Compound	Symmetry	System	Functional	Remark	Result	measured
BaY₂O₄	Pnma	-	Boltzmann equation in the hybrid HSE06	-	wave-like tunneling fraction of κL at 300 K from the Boltzmann transport equation with HSE06 7.97 %; maximum-to-minimum directional phonon thermal conductivity ratio at 300 K from HSE06 2.62; lowest principal lattice thermal conductivity κ_lat at T = 300 K with the HSE06 hybrid functional 3.10 W/(m·K); mean phonon Γ/ω (HSE06, 300 K) 2.3 %; mean phonon thermal conductivity at 300 K from Boltzmann transport with the HSE06 hybrid functional 4.97 W/(m·K)	thermal conductivity 3.1 W/(m K) (orthorhombic, 298 K)
Mg2CdZn2Te5	I-4m2	temperature: 300	HSE06	-	lattice thermal conductivity along the c axis at 300 K (BTE, HSE06) 4.41 W/(m·K)	-
Mg₃WN₄	Pmn2₁	-	r2SCAN	-	lattice contribution to the thermal conductivity along a at 300 K (Boltzmann transport, r2SCAN functional) 38.42 W/(m·K); r2SCAN lattice thermal conductivity κL in the b direction at 300 K from the phonon Boltzmann equation 31.36 W/(m·K); c-axis κ_lat at 300 K from first-principles Boltzmann transport (r²SCAN) 40.54 W/(m·K); Λ at κ_cum/κL = 0.5 (r2SCAN phonon BTE, 300 K) 203.7 nm; average lattice thermal conductivity κL at 300 K without isotope scattering (Boltzmann transport equation, r2SCAN) 38.20 W/(m·K); four-phonon (4ph) share of scattering among the phonons responsible for heat transport at 300 K from the Peierls–Boltzmann equation in r2SCAN 2.1 %	-
K3Ta12O31	Pm	-	r2SCAN, from the optical spectrum	-	plasma frequency of the Drude term 1.19 eV	-
ZnBeSe₂	I4̄2d	-	HSEsol	-	calculated VBM–CBM gap 3.5 eV	-
Bi₂Sn₂Te₅	P3̄m1	-	HSE06+D3	-	isotopically pure mean κL at 300 K (HSE06, BTE) 1.99 W/(m·K); HSE06 gain in phonon thermal conductivity at 300 K on removing isotope scattering 0.7 %	-
Sc₆AsSe₅	C2/m	-	r2SCAN	-	volume per atom 20 A^3/atom	-
V₃MoO₆	R3	(011̄2) slab	r2SCAN	-	surface energy γ 1.4 J m-2	-
PdGe2	Pnnm	-	r2SCAN+rVV10, for the best-conducting or the mean polarisation	above a zero of ε1 at 1.82 eV that is too damped to count	lowest plasmon energy ħω_p (highest-conductivity or averaged polarization) 16.76 eV	-
Cu2MgSnS4	P-42m	-	r2SCAN	-	total magnetic moment per atom 0.0 Bohr magnetons per atom	-
ScTiB₄	P6/mmm	-	r2SCAN+rVV10	-	total magnetic moment per atom 0.0 Bohr magnetons per atom	-
Ruddlesden-Popper Ba₂ZrO₄	I4/mmm	-	r2SCAN0	-	calculated direct band gap 5.97 eV; mass density 6.10 g/cm3; formation energy ΔEcp relative to the most competing phases -10 meV/atom	-
CaSnTeO₆	P312	(101̄2) slab	r2SCAN	may be polar	surface energy γ 1.2 J m-2	-
MgHfN₂	I4₁/amd	-	Boltzmann equation in r2SCAN+rVV10	-	relative coherence contribution to the lattice thermal conductivity at 300 K (BTE, r2SCAN) 2.00 %; mean relative phonon linewidth at 300 K (BTE, r2SCAN) 1.50 %; mean phonon thermal conductivity κph at 300 K calculated using r2SCAN with van der Waals corrections 17.1 W/(m·K)	-
Al₄SiO₈	C2/m	-	r2SCAN+rVV10	-	rigidity modulus 120 GPa; Young's modulus 301 GPa	-
Fe4Ni5Zn	P4/mmm	-	r2SCAN	the magnetic order is undecided	total magnetic moment per atom 1.4 Bohr magnetons per atom	-
Ba₃Au₂O	Cmcm	-	r2SCAN+rVV10	-	total magnetic moment per atom 0.0 Bohr magnetons per atom	-
Sc₂V₃O₈	C2/m	-	r2SCAN	-	rigidity modulus 77 GPa; Young's modulus 203 GPa	-
NbO(AsO₄)	P4/n	-	time-dependent r2SCAN	-	TDDFT principal electron energy-loss peak position 24.9 eV	-
HfTa4Re5	P4/mmm	-	Ziman's formula (on r2SCAN's electron-phonon coupling, with PBEsol's spin-orbit correction)	-	temperature coefficient of the phonon-limited resistivity at 300 K 0.366 % per K	-
cubic CaZrF₆	Fm3̄m	-	r2SCAN	-	calculated VBM–CBM gap 7.7 eV	-
MgAg₂In₃	P4̄m2	-	r2SCAN	-	formation energy per atom -0.1 eV/atom	-
Hf₂Zr₂N₃	C2/m	-	the Boltzmann equation for a metal (on r2SCAN's electron-phonon coupling, with PBEsol's spin-orbit correction)	-	electron λ_mfp (300 K, r2SCAN, any SOC correction applied) 5.0 nm; phonon-limited electrical resistivity at 300 K 33.37 uOhm cm; r2SCAN square-wire resistivity ρ (w = 8 nm, T = 300 K, any SOC correction included) 38.2 uOhm cm; r2SCAN Drude scattering time τ of electrons at 300 K, including any SOC correction 8.9 fs; resistivity anisotropy ρ_max/ρ_min (r2SCAN, with any spin-orbit correction) 1.62; minimum over directions of the phonon-limited resistivity ρ at 300 K (r2SCAN, with SOC correction if any) 25.68 uOhm cm	-
TlTbCl₄	C2/c	-	HSE06	without spin-orbit coupling	min[E_CB2(k) − E_CB1(k)] for k near the CBM (HSE06, up to 5 eV) 0.00 eV	-
C14 Laves phase NbFe₂	P6₃/mmc	-	r2SCAN	-	maximum on-site magnetic moment 2.61 Bohr magnetons; saturation magnetic polarisation Js 1.26 T; abs((N_↑ − N_↓)/(N_↑ + N_↓)) at EF 44 %; energy of the lowest non-ferromagnetic order relative to the ferromagnetic state 25 meV per magnetic atom	-
YInN₂	Pna2₁	-	r2SCAN	-	total magnetic moment per atom 0.0 Bohr magnetons per atom	-
Cd2GeI6	R-3m	-	an optimally tuned hybrid with spin-orbit coupling	-	calculated VBM–CBM gap 3.1 eV	-
Hg₃BeSe₄	I4̄2m	-	HSE06	-	calculated direct band gap 0.76 eV	-
Al4B6O15	R3	-	HSE06	-	calculated VBM–CBM gap 7.8 eV	-
HgZn3Te4	Pmn21	-	r2SCAN, of the electrons alone, at long wavelengths	-	n_max − n_min 0.040; optical refractive index 2.925	-
reedmergnerite (NaSi₃BO₈)	-	-	r2SCAN	-	volume per atom 11 A^3/atom	volume 11.33 Å³/atom (diffraction)
V₄SiN₃	Cmcm	(010) slab	r2SCAN	-	workfunction 3.7 eV	-